Simulation summary

DFT-r2SCAN gives YBeSiN3 [Cc] a density of 4.08 g cm⁻³, a decomposition energy ΔEd (compound minus competing phases) of 84 meV atom⁻¹ and an E_coh of 5.99 eV per atom. Experiment gives Li2O (Fm-3m) a refractive index of 1.644 (antifluorite (C1), at 589 nm). an independent-particle absorption spectrum (r²SCAN, shifted to HSE06's gap) gives Li2O [Fm-3m] (gap: HSE06, wavelength: 355, thickness: 500) a calculated energy of the absorption threshold above the fundamental gap of 0.51 eV, a n at 355 nm of 1.66 and a birefringence Δn at 355 nm of 0.000. RPBE predicts that the MoNi₂₀Zn₂B₆(111) surface [Fm-3m, no. 225] (remark: on (111), with the saddle 0.15 eV below the gas) has a DFT-RPBE H₂ dissociation barrier starting from the gas-phase molecule of 0.00 eV. an estimate of Ce³⁺'s light (PBEsol ΔSCF and a learned potential's force constants, scaled to measurement) predicts that ordered Li₄Sr₁.₅Ca₁.₅Si₂N₆ [P2, no. 3] has an estimated photon energy of 5d → 4f emission from trivalent cerium of 2.15 eV. DFT-r2SCAN gives Mn₁₂CP₂₃ [P1, no. 1] a shear modulus G of 112 GPa and an elastic modulus of 259 GPa. vdW-DF3-opt2 gives the Ta₂S(001) surface [P4/nmm, no. 129] a workfunction of 4.13 eV. HSE06+D3 predicts that Ti₁₅P₂S₃₁ [R3m, no. 160] has a magnetization M of 0.00 μB/atom. DFT-r2SCAN gives Sr₅CuIr₄O₁₈ [P1, no. 1] a ΔEf of -1.65 eV per atom. DFT-r2SCAN gives SrMg2F6 [P-31m] an atomic volume of 13.6 Å³ per atom. r²SCAN+rVV10 predicts that ordered MgSnAs₁.₅P₀.₅ [C2, no. 5] has a density of 4.21 g cm⁻³, a decomposition energy ΔEd (compound minus competing phases) of 2 meV atom⁻¹ and an E_coh of 3.31 eV per atom. DFT-r2SCAN gives MgTi₃Ta₂C₆ [C2/m, no. 12] a calculated bandgap of 0.00 eV. DFT-r2SCAN predicts that Cs₃Ti₈O₁₆ [C2/m, no. 12] has a shear modulus G of 29 GPa and an elastic modulus of 78 GPa. r²SCAN+rVV10 predicts that LaZnSbTe [P-3m1, no. 164] has an atomic volume of 32.1 Å³ per atom. r²SCAN+rVV10 predicts that CH₂BPS [P3m1, no. 156] has an atomic volume of 12.0 Å³ per atom. r²SCAN+rVV10 predicts that Ta₈InTe [P4₂/m, no. 84] has a Wulff shape elongation of 1.04, a flatness of the Wulff polyhedron of 1, an area-averaged γ of the equilibrium crystal shape (ECS) of 2.45 J/m2, a formation energy ΔEf for a 5 nm crystallite of 0.315 eV per atom and a sphericity of the Wulff shape of 0.97. r²SCAN+rVV10 gives SiB₃₁P₃₂ [R3m, no. 160] a decomposition energy ΔEd (compound minus competing phases) of 58 meV atom⁻¹ and an E_coh of 5.33 eV per atom. DFT-r2SCAN predicts that NaSr₅GeSe₅ [C2, no. 5] (non-spin-polarized) has an atomic volume of 30.3 Å³ per atom. DFT-r2SCAN gives CsTi₁₂Mo₃C₁₂O₆ [P-62m, no. 189] a shear modulus G of 59 GPa and an elastic modulus of 153 GPa. Experiment gives SnTe (cubic, Fm-3m) an electron affinity of 4.5 eV (298 K). HSE06, as a correction to r²SCAN+rVV10 predicts that the (100) facet of SnTe (tin(II) telluride) [I4/m, no. 87] has a HSE06 depth of the valence band maximum below the vacuum level of 4.63 eV and a depth of the HSE06 conduction band minimum below the vacuum level of 3.78 eV. DFT (LDA) predicts that Ru3Ga [C2/m] has a ΔEf of -0.08 eV per atom. DFT-r2SCAN predicts that the (010) surface of wurtzite-stannite Cu2ZnGeS4 [Pmn21] has a surface formation energy of 0.28 J/m2. r²SCAN+rVV10 predicts that In₃AsSe₃ [Pm, no. 6] has a shear modulus G of 17 GPa and an elastic modulus of 44 GPa. r²SCAN+rVV10 predicts that Cu₂S₃ [C2, no. 5] has an atomic volume of 15.9 Å³ per atom. r²SCAN+rVV10 gives Cs₂PtZn [P-3m1, no. 164] a shear modulus G of 8 GPa and an elastic modulus of 21 GPa.